Compound  Symmetry  System  experiment  Method  Remark  Result
TaW  Cmmm  -  -  PET-OMat-S (machine-learned potential)  without LO-TO splitting  ω_max(Γ) 185 1/cm
rock salt hafnium mononitride  Fm-3m, no. 225  -  shear modulus 202 GPa (cubic), Young's modulus 411 GPa (rock salt), C11 679 GPa (rock salt), C12 119 GPa (295 K, neutron scattering)  PBE  -  density of states within about 0.2 eV of the Fermi energy 0.314 states/eV per atom; Fermi-surface average of v_F 10.59 10⁵ m/s; G_VRH 155.4 GPa; polycrystalline Young's modulus (Hill) 391.2 GPa; elastic tensor component C11 588.8 GPa; elastic tensor component C12 110.8 GPa
ordered Sb2S0.5Te2.5  Pm, no. 6  -1.5% strain applied along the [001] axis  -  PET-OMat-S+D3(BJ) (machine-learned potential)  -  volume per atom 30 Å³/atom
ordered Sc0.5Ga0.5N  P3m1, no. 156  fixed ScInN2 cell  -  GW (G0W0 from PBE)  -  calculated direct gap E_g,dir 1.800 eV